DFT results

optPBE-vdW gives Al₂Pd (Fm3̄m) a D(E) averaged from about 0.2 eV below to about 0.2 eV above E_F of 0.394 states/eV per atom and a Fermi-surface average of v_F of 10.49 10⁵ m/s. r²SCAN gives SnSiGe3O9 (C2) (remark: doubtful) a CBM effective mass of 1.79 m0. r2SCAN+rVV10 gives Ti₄PbO₉ (C2) a formation energy of -3.03 eV per atom. HSEsol predicts that Zr2Pt2GeSi (R3m) has a theoretical minimum direct energy gap of 2.097 eV. PET-OMat-S+D3(BJ) (machine-learned potential) predicts that Sr₆GeO₈ (Fm3̄m) has a lowest optical phonon frequency at Γ (imaginary shown as negative) of 71.49 cm-1, a mean κ_lat (T = 300 K) of 4.461 W/m-K and a Tr(κ_L)/3 at 300 K with zero isotopic mass variance of 4.471 W/m-K. N12-SX predicts that NbBiSn₂O₆ (R3) has a theoretical E_g of 2.79 eV. PET-OMat-S (machine-learned potential) predicts that Sn₃AgAu₄ (Pmm2) has a formation energy of -0.14 eV per atom. HSE06 gives Ba₄N₂HBr (R3̄m) a volume per atom of 26.6 Å3/atom. PBEsol gives InHgPTe (R3m) a D(E) averaged from about 0.2 eV below to about 0.2 eV above E_F of 0.039 states/eV per atom, a modulus of rigidity (Hill average) of 18.88 GPa, a Hill-averaged Young's modulus of 50.48 GPa, an elastic constant C11 of 78.17 GPa, an elastic constant C12 of 35.15 GPa and an elastic constant C13 of 35.54 GPa. PBEsol predicts that HfRhSi2 (Pmn21) has a D(E) averaged from about 0.2 eV below to about 0.2 eV above E_F of 0.381 states/eV per atom, a modulus of rigidity (Hill average) of 58.30 GPa, a Hill-averaged Young's modulus of 158.2 GPa, a polycrystalline Poisson's ratio ν (Hill average) of 0.357, an aggregate compressional wave velocity V_P of 5.257 km s⁻¹ and an aggregate shear-wave velocity V_S of 2.479 km s⁻¹. r²SCAN predicts that Zr₂MoHf₃C₂N₄ (Amm2) has a volume per atom of 11.9 Å3/atom. r²SCAN gives ZnCuBaAs₂ (I4̄m2) a phonon contribution to the basal-plane electrical resistivity at 300 K of 35.76 μΩ cm, a phonon-limited electrical resistivity ρ_c at 300 K of 60.45 μΩ cm, an electron-phonon coupling constant λ of 0.464 and an electronic mean free path ℓ at 300 K of 5.241 nm. r²SCAN predicts that B2 AlIr (-1.5% uniaxial strain parallel to [001]) has a D_calc of 13.66 g/cm^3, a mean nearest-neighbour distance of 2.587 Å, a shortest Ir–neighbor distance in the first coordination shell of 2.587 Å, a maximum first-shell bond length around iridium of 2.587 Å and an average transverse strain of 0.453 %. In experiments on unstrained AlIr (Pm-3m), the density is 13.709 g/cm³ (X-ray). PBEsol gives ordered Ga₀.₂Al₀.₈As (I4̄m2) a static k value of 12.3. PBEsol predicts that GaZnAuSr (R3m) has an elastic constant C13 of 24.81 GPa, an elastic constant C33 of 72.76 GPa, an elastic constant C44 of 15.47 GPa, a polycrystalline Poisson's ratio ν (Hill average) of 0.315, an aggregate compressional wave velocity V_P of 3.365 km s⁻¹ and an aggregate shear-wave velocity V_S of 1.750 km s⁻¹. PBEsol predicts that AlHf₄B₂Te (P6̄m2) has a lowest optical phonon frequency at Γ (imaginary shown as negative) of 58.03 cm-1. SevenNet-0 (machine-learned potential) predicts that PtSe (R3m) has a volume per atom of 19.9 Å3/atom. r²SCAN predicts that Al3InP4 (Cm) has a modulus of rigidity (Hill average) of 45.64 GPa, a Hill-averaged Young's modulus of 116.0 GPa, a highest Γ-point phonon frequency of the simulation cell of 437.0 cm-1, an E_mix (ref. InP and AlP, both P63mc) of 17.30 meV per atom, a polycrystalline Poisson's ratio ν (Hill average) of 0.271 and an empirical Vickers hardness estimate of 6.892 GPa. PET-OMAD-S (machine-learned potential) gives Al₅GaSb₆ (Pmm2) a volume per atom of 29.0 Å3/atom. PBEsol gives Fe₃Ti₂P₂ (R3m) (remark: without LO-TO splitting) a highest phonon wavenumber at q = 0 (without LO–TO splitting) of 373 cm-1. WC predicts that Mn₃Ta₂Si (R3̄m) has a D(E) averaged from about 0.2 eV below to about 0.2 eV above E_F of 0.956 states/eV per atom, a spin polarisation in the vicinity of the Fermi level of 50.74 % and a maximum local spin moment of 0.990 μB. r2SCAN+D3(BJ) gives ordered Sc₀.₄Ga₀.₂Al₀.₄N (R3m) (remark: without LO-TO splitting) a highest phonon wavenumber at q = 0 (without LO–TO splitting) of 764 cm-1. r²SCAN gives SrN6 (Fddd) a volume per atom of 14.9 Å3/atom. PET-MAD-S 1.6 (machine-learned potential) gives GaHg₂AgSe₂S₂ (Cm) a volume per atom of 25.6 Å3/atom. HSE06 predicts that AgSbO2 (C2/c) has a theoretical minimum direct energy gap of 2.405 eV. HSE06 predicts that VCuAuAgTe₄ (P222) has a D_calc of 6.321 g/cm^3, a mean nearest-neighbour distance of 2.598 Å, a cell length a of 6.083 Å, a cell length b of 6.186 Å, a c-axis length of 6.490 Å and an average distance between Ag and its 4 nearest neighbours of 2.750 Å. TASK predicts that bismuthinite (bismuth trisulfide) (Pnma) (+1.2% shear, axes [010] and [100]) has a theoretical E_g of 2.34 eV. In the lab, unstrained Bi2S3 (orthorhombic, Pnma) shows a band gap of 1.3 eV. r²SCAN gives Cd₂HgS₃ (I4̄m2) a D_calc of 5.619 g/cm^3, a mean nearest-neighbour distance of 2.551 Å, a cell length a of 4.178 Å, a c-axis length of 17.66 Å and an average distance from the Hg site to its 4 nearest neighbors of 2.569 Å. r²SCAN predicts that chalcopyrite ZnGeP2 (I-42d) (+1% biaxial strain in the (110) plane) has a volume per atom of 20.2 Å3/atom. Experimentally, unstrained ZnGeP2 (I-42d) has a volume of 20.05 Å³/atom (diffraction). PET-OMat-S (machine-learned potential) gives SnRuHf (F4̄3m) (remark: without LO-TO splitting) a highest phonon wavenumber at q = 0 (without LO–TO splitting) of 146 cm-1. r²SCAN predicts that BaAu4ZnIn (I-4m2) has a volume per atom of 21.2 Å3/atom. r²SCAN predicts that ordered Mg₀.₂₅Cd₀.₅Zn₀.₂₅Se (Pmm2) (remark: without LO-TO splitting) has a highest phonon wavenumber at q = 0 (without LO–TO splitting) of 282 cm-1.